Simulation summary

r2SCAN+rVV10 gives Sb3AsTe3 in R-3m an incompressibility of 36 GPa.
derived from diffusion Monte Carlo on cohesion (with LDA's fixed nodes) and from the RPA on formation and cohesion (on r2SCAN's orbitals) predicts that AlSiCN in Pmm2, no. 25 has a RPA underestimation of the cohesive energy of 0.27 eV atom⁻¹.
r2SCAN gives the (110) facet of LiAu₂Cd in I-4m2, no. 119 a γ_surf of 0.89 J/m^2.
r2SCAN predicts that β-gallium oxyhydroxide has a magnetic moment of 0.00 μB/atom.
G₀W₀@r2SCAN, before the exciton gives ZnAl2Se2S2 in Imma a calculated G0W0 band gap without excitonic effects of 3.07 eV.
r2SCAN gives La₂PtGe₃ in P6/mmm, no. 191 a crystal density of 8.25 g cm⁻³, an energy above the convex hull of competing phases of -28 meV per atom, an atomization energy per atom of 5.25 eV atom⁻¹ and a density of states at the Fermi level of 0.41 per eV per atom.
r2SCAN gives Ba₂SrWO₆ in Fm-3m, no. 225 an incompressibility of 116 GPa.
Experimentally, LiIr3 (Imm2) has a volume of 13.57 Å³/atom (diffraction). r2SCAN gives LiIr3 in P63/mmc a V/N of 13.5 Å^3/atom.
Experiment gives Ca3Al2O6 (cubic, Pa-3) a density of 3.038 g/cm³ (298 K). r2SCAN predicts that Ca₃Al₂O₆ (tricalcium aluminate) in C2/m, no. 12 has a crystal density of 2.69 g cm⁻³, an energy above the convex hull of competing phases of 225 meV per atom and an atomization energy per atom of 5.84 eV atom⁻¹.
r2SCAN gives Ca₃RuO₆ in R-3, no. 148 a magnetic moment of 0.20 μB/atom.
r2SCAN gives Fe₂Ni₅Al in I4/mmm, no. 139 a μ_0M (r2SCAN) of 1.03 T.
r2SCAN+rVV10 gives LiIn₂AsS₂ in I-4m2, no. 119 a magnetic moment of 0.00 μB/atom.
r2SCAN+rVV10 gives PtGeS in Pca2₁, no. 29 a V/N of 16.9 Å^3/atom.
r2SCAN gives Dy3Fe2Si3 in Cmcm (remark: 4f moments left out) a magnetic moment of 0.00 μB/atom.
r2SCAN gives ZrIr in Cmcm an enthalpy of formation of -0.97 eV atom⁻¹.
full matrix elements in PBEsol, on HSE06's bands predicts that Cu₂MgSiTe₃S in Cm, no. 8 (carriers: electrons) has a μe from full e–ph matrix elements of 360 cm2/V·s.
r2SCAN gives Hf2AlSi2 in Pbam an enthalpy of formation of -0.59 eV atom⁻¹.
HSE06 gives Ca3ZrSi2O9 in P21/c a calculated direct band gap of 6.46 eV and a calculated energy gap including spin-orbit interaction of 6.33 eV.
r2SCAN predicts that Hf₂O in Pnnm, no. 58 has a magnetic moment of 0.00 μB/atom.
Measurements on CdO (cubic, Fm-3m) find a density of 8150 kg/m³ (298 K). Measurements on CdO (phase not stated) find a smallest direct gap of 2.28 eV (100 K, thermoreflectance). HSE06 predicts that CdO in F-43m has a calculated direct band gap of 0.99 eV and a crystal density of 6.53 g cm⁻³.
r2SCAN+rVV10 gives CuGa3As2Te2 in P-4m2 a magnetic moment of 0.00 μB/atom.
G₀W₀@r2SCAN predicts that KC₆O₃NH₄ in P2₁/c, no. 14 has a calculated lowest direct energy gap at the G0W0 level including spin–orbit interaction of 5.77 eV and a smallest vertical gap minus band gap by single-shot GW including spin-orbit effects of 0.50 eV.
r2SCAN predicts that the (100) facet of Na₂Zn₂Si₂O₇ in Ama2, no. 40 (remark: may be polar) has a γ_surf of 1.25 J/m^2.
r2SCAN gives the (001) facet of PrMnRhSi₂ in I-4m2, no. 119 an electron work function of 2.10 eV.
HSE06 predicts that La₃VO₆ in Cmc2₁, no. 36 has a calculated direct band gap of 2.59 eV, a crystal density of 5.88 g cm⁻³ and an energy above the convex hull of competing phases of 55 meV per atom.
diffusion Monte Carlo on cohesion (with LDA's fixed nodes, against r2SCAN+rVV10) gives BaSI in C2/m, no. 12 a DMC correction to E_coh of -0.17 eV atom⁻¹.
r2SCAN gives the (111) facet of Fe₃Au in P4/mmm, no. 123 an electron work function of 4.35 eV.
r2SCAN predicts that the (121) surface of Ag2Au3 in P4/m has a γ_surf of 0.91 J/m^2.
Measurements on NdScO3 (Pnma) find a band gap of 5.52 eV (film, ellipsometry). r2SCAN gives NdScO3 in Pnma (remark: 4f levels left out) a calculated band-gap energy of 4.92 eV.
r2SCAN predicts that Mn2CoGe in Imm2 has an enthalpy of formation of -0.14 eV atom⁻¹.
Experiment gives CsF (Fm-3m) a shear modulus of 9.61 GPa (NaCl structure, polycrystal, 298 K, Voigt-Reuss-Hill average of single-crystal constants, from single-crystal elastic constants) and a Young's modulus of 25.41 GPa (NaCl structure, polycrystal, 298 K, Voigt-Reuss-Hill average of single-crystal constants, from single-crystal elastic constants). r2SCAN+rVV10 gives rock-salt cesium fluoride a modulus of rigidity (G) of 11 GPa and a Young's modulus of 30 GPa.
the RPA on formation and cohesion (on r2SCAN's orbitals) predicts that Zr₂CuSi₂ in C2/m, no. 12 has a cohesive energy in the random-phase approximation of 5.57 eV atom⁻¹.